First-principles data

1. L10 IrV in P4/mmm, (110) surface, 9.6 Å film: DFT-r2SCAN work function 4.8 eV
2. Al2TeSe in R3m, sheet, 2 layers: LDA+SOC (remark: doubtful) ionization energy 5.3 eV
3. Ga2AlP3 in P3m1, (11-20) surface, 7.8 Å film: PET-OMAD-S (machine-learned potential) surface energy 0.9 J/m2
4. Y3Sc4InN8 in Pmmm, neutral Y-on-Sc antisite, 32-atom cell, from the pure elements: r2SCAN+rVV10 formation energy 0.2 eV
5. HfZrC₂ in R3̄m, (101̄0) facet, 4.7 Å film: DFT-PBEsol surface energy 4.2 J/m2
6. B4 ZnO, (101̄0) facet, 8.4 Å film: HSE06@PBE electron affinity 4.6 eV; vs measured: electron affinity 4.6 eV (single crystal, (10-10) face, sputtered and annealed, extrapolated to time zero after annealing, ARUPS)
7. BaGaSn₄ in P3m1: SevenNet-0 (machine-learned potential) formation energy -0.3 eV/atom
8. Ba₃PbTi₄O₁₂ in I4mm: MACE-MPA-0 (machine-learned potential) highest zone-centre vibration of the computed cell 768.0 cm⁻¹, energy of mixing from PbTiO3 and BaTiO3 in the P4mm structure 0.430 meV/atom
9. Ga₂BiSe₄ in P4/nnc, point defect V_Bi⁰, 28-atom cell: DFT-r2SCAN mean outward shift of the defect site's first shell of neighbours -0.394 Å, largest shift of a host atom 1.412 Å
10. Al₂Se₂ClBr in Pmm2, under -1.2% of biaxial strain in the (001) plane (on the ordered crystal's own axes): PBE+D3(BJ) lattice constant a 3.487 Å, lattice constant b 5.110 Å, lattice constant c 7.465 Å
11. L12-ordered Fe₃Pt: DFT-PBEsol density of states within about 0.4 eV of the Fermi level 1.117 states/eV per atom, spin polarisation near the Fermi level -39.00 %, largest spin moment on one atom 2.658 μB; vs measured: ordered moment 2.7 μB (for Fe)
12. RuSe₂ in Pa3̄, (001) facet, 8.9 Å film: DFT-PBE electron affinity 4.3 eV
13. RuCo₃Ni₂ in Pmmm, (110) facet, 8.1 Å film: DFT (LDA) density of states within about 0.2 eV of the Fermi level 1.555 states/eV per atom, spin polarisation near the Fermi level -20.28 %, largest spin moment on one atom 1.664 μB
14. BN in P6̄m2, isolated sheet, 5 layers: rev-vdW-DF2 calculated band gap 4.3 eV; vs measured: BN (P-6m2): optical gap 5.83 eV (film, 1 layer, UV-vis absorption)
15. TiW₂ in Fmmm, (100) facet, 6.3 Å film: r2SCAN+rVV10 density of states within about 0.2 eV of the Fermi level 1.210 states/eV per atom
16. MnPSe₃ in C2/m, isolated sheet, 2 layers: DFT (LDA) (remark: not the ground state) work function 5.2 eV